Computed values

| Formula | Space group | System | Method | Remark | Computed electronic band gap [eV] | lab value |
|---|---|---|---|---|---|---|
| monoclinic Li2Nb4O11 | C2/m | at 9 gigapascals | rev-vdW-DF2 | - | 2.50 | - |
| trigonal Li2MnF6 | P-31c | - | PBEsol | - | 2.34 | - |
| tetragonal CdHg3Br8 | P-42m | - | HSE06@PBE | - | 2.58 | - |
| monoclinic CaCd2ZnO4 | Pm | +2.4% [010]/[001] shear strain | LDA | - | 0.72 | - |
| 4H-GeC | P6_3mc | under biaxial strain of +2% in the (0001) plane | SCAN | - | 2.25 | - |
| rhombohedral Al2PAs | R3m | under biaxial strain of +2% in the (0001) plane | PBEsol | - | 1.27 | - |
| ZB GaAs | - | - | HSE06 | - | 1.03 | band gap 1.42 eV (zincblende, 300 K, spectroscopic ellipsometry) |
| cubic TiSiO4 | F-43m | - | r²SCAN | - | 4.58 | - |
| HfVSe2Te2 | - | 2D form, uniaxial strain of -2% parallel to the shortest primitive vector | PBEsol | - | 0.00 | - |
| wurtzite HgTe | - | fixed CdTe cell | B3LYP | doubtful: the k-mesh, or the interpolation on it, may be too coarse | 0.49 | unstrained HgTe (phase not stated): band gap 0.0 eV (zero-gap material) |
| tetragonal Al4As3PO16 | I-4 | [001] axis strained uniaxially by -3% | HSE06@PBE | - | 6.34 | - |
| monoclinic Ga2PAs | Pm | Pm ordering, 56% unlike pairs | HSE06@PBE | - | 1.95 | Ga2PAs (alloy, F-43m): band gap 2.0 eV (300 K) |
| orthorhombic BiSbS2I2 | Pmn2_1 | [100] axis strained uniaxially by +1% | PBE+D3(BJ) | - | 1.56 | - |
| hexagonal ReNiP | P-62m | - | PBEsol | - | 0.00 | - |
| rhombohedral AlBi2FeO6 | R3 | fixed ScBi2FeO6 cell | PBE | - | 1.18 | - |
| SnGeSe2 | Pm | +1.2% shear strain between [001] and [010] | PBEsol0 | doubtful: the step to a band edge, which was taken from another method's bands, may not hold here | 0.84 | - |